First-principles data

Experiment gives unstrained Ba2YNbO6 (Fm-3m) a band gap of 3.8 eV (powder, diffuse reflectance). Within r²SCAN, cubic double perovskite barium yttrium niobate (+1% biaxial strain in the (111) plane) is found to have a calculated band gap of 3.4 eV. Within PET-OMat-S (machine-learned potential), AgGa4 (Ccce, #68) is found to have a volume of 19 Å³ per atom. VSi2C2Sn (P3m1, #156) was studied in GGA-PBEsol, where its net magnetic moment equals 0.3 μB per atom. BiSbSe2Cl2 (P21/m, #11) was studied in PBE+D3, where its calculated smallest direct gap equals 1.438 eV. Within GGA-PBEsol, BaSrZr2O6 (R3m, #160) is found to have a lowest optical phonon at the zone centre (negative if imaginary) of -142.3 cm⁻¹, a mean electronic relative permittivity of 4.766, a long-wavelength refractive index (mean over directions) of 2.183 and a birefringence (extraordinary less ordinary index) of -0.004. gold dioxide (Cmcm, #63) (-1.5% biaxial strain in the (001) plane) was studied in PBE+D3(BJ) (remark: doubtful), where its lattice constant a equals 3.037 Å, its lattice constant b equals 10.44 Å, its lattice constant c equals 5.062 Å, its mean distance to the nearest neighbour equals 2.011 Å, its shortest distance from Au to its first shell of neighbours equals 2.008 Å and its longest distance from Au to its first shell of neighbours equals 2.017 Å. Within GGA-PBE, Ta2O5 (Cm) (-0.8% uniaxial strain along [001]) is found to have a mean electron effective mass of 2.30 electron masses. Within PET-MAD-S 1.6 (machine-learned potential), Hf3ZrO8 (P-42m) (+1% uniaxial strain along [001]) is found to have an energy relative to the unstrained cell of 1.084 meV/atom and a uniaxial stress, positive in tension of 2.988 GPa. Na3NbO8 (I-42m, #121) was studied in WC (remark: doubtful), where its hole mass (harmonic mean over directions) equals 4.759 m_e. AgCuCoSn (F-43m) (at 10 GPa) was studied in GGA-PBEsol (remark: doubtful), where its largest spin moment on one atom equals 0.000 μB. Within revPBE, CoAuCuIn (F-43m, #216) is found to have a net magnetic moment of 0.2 μB per atom. Measurements on Ru (P63/mmc) find a shear modulus of 168.6 GPa and a Young's modulus of 413.7 GPa (polycrystal, 293 K). fcc elemental ruthenium was studied in DFT-LDA, where its mean Fermi velocity equals 7.173 10⁵ m/s, its shear modulus (Hill average) equals 216.9 GPa, its Young's modulus (Hill average) equals 541.4 GPa, its elastic constant C11 equals 551.2 GPa, its elastic constant C12 equals 261.9 GPa and its elastic constant C44 equals 284.5 GPa. Within GGA-PBE, ordered Sn0.2Si0.8C (P3m1, #156) (+1% uniaxial strain along [0001]) is found to have an energy relative to the unstrained cell of 1.606 meV/atom and a uniaxial stress, positive in tension of 4.483 GPa. TiPtCuAl3 (Amm2, #38) (at 6 GPa) was studied in GGA-PBEsol, where its volume equals 14 Å³ per atom. NbWO5 (I4mm) was studied in DFT-LDA, where its volume equals 18 Å³ per atom. Ge2Sb2STe4 (Cm, #8) was studied in DFT-LDA, where its volume equals 29 Å³ per atom.